{"compound": "KNaB2S4", "space_group": "P-1, triclinic", "method": "HSE06", "computed band gap [eV]": 3.9}
{"compound": "LiAg3I4", "space_group": "P-43m", "method": "HSE06", "computed band gap [eV]": 3.1}
{"compound": "cubic disodium tungstate", "method": "DD-r2SCANH with spin-orbit coupling", "computed band gap [eV]": 8.9}
{"compound": "delafossite-type CuNbN2", "measured": "optical gap 1.3 eV (optical absorption onset)", "method": "HSE06", "computed band gap [eV]": 1.1}